Calculated properties

- ScPdZnAl (space group F-43m): LDA+SOC density of states within about 0.2 eV of the Fermi level 0.441 states/eV per atom, mean Fermi velocity 5.289 10⁵ m/s
- Pb2ZrTiO6 (space group Pmm2), +1% biaxial strain in the (010) plane: HSE calculated smallest direct gap 3.629 eV
- CoIrPAs (space group Pmm2): MACE-MPA-0 (machine-learned potential) volume 15 Å³ per atom
- Ta$_3$Zn (space group Pmm2), lattice fixed to that of Hf$_3$Zn: vdW-DF-cx density of states within about 0.2 eV of the Fermi level 0.916 states/eV per atom, mean Fermi velocity 2.907 10⁵ m/s
- WNbSe$_4$ (space group P$\bar{3}$m1): GFN1-xTB (tight binding) (remark: without LO-TO splitting) highest zone-center phonon frequency 303 cm⁻¹
- α-Sn, pressurized to 2 GPa: PET-MAD-S 1.6 (machine-learned potential) volume 34 Å³ per atom [experiment: Sn (Fd-3m) at ambient pressure: volume 34.19 Å³/atom (diffraction)]
- TaWS$_2$Se$_2$ (space group P3m1), biaxial ε$_∥$ = +1.5%, (0001) plane: r2SCAN+rVV10 lattice constant a 3.361 Å, lattice constant c 12.65 Å, density 7.878 g/cm³, mean distance to the nearest neighbour 2.490 Å, shortest distance from W to its first shell of neighbours 2.442 Å, longest distance from W to its first shell of neighbours 2.552 Å
- trigonal GeSb$_4$Te$_7$: rVV10 formation energy -0.1 eV per atom [experiment: formation enthalpy -135.32 kJ/mol (layered tetradymite-like, 298 K, silver-saturated, extrapolated from 455-505 K, EMF of galvanic cells)]
- ordered In$_{0.75}$Ga$_{0.25}$P (space group P$\bar{4}$3m), lattice fixed to that of In$_3$GaAs$_4$: GGA-PBEsol longitudinal speed of sound in a polycrystal 4.471 km/s, transverse speed of sound in a polycrystal 2.783 km/s, elastic Debye temperature 305.1 K
- Zr$_6$BSnSi (space group P$\bar{6}$): r²SCAN density of states within about 0.2 eV of the Fermi level 0.604 states/eV per atom
- La$_3$Ni$_8$Sn$_4$ (space group P6$_3$mc): GGA-PBE largest spin moment on one atom 0.000 μB
- BN (space group Fmm2): DFT-LDA (remark: without LO-TO splitting) highest zone-center phonon frequency 1395 cm⁻¹ [experiment: BN (hexagonal, AA' stacking, P63/mmc): highest zone-centre phonon 1367 cm⁻¹ (infrared spectroscopy)]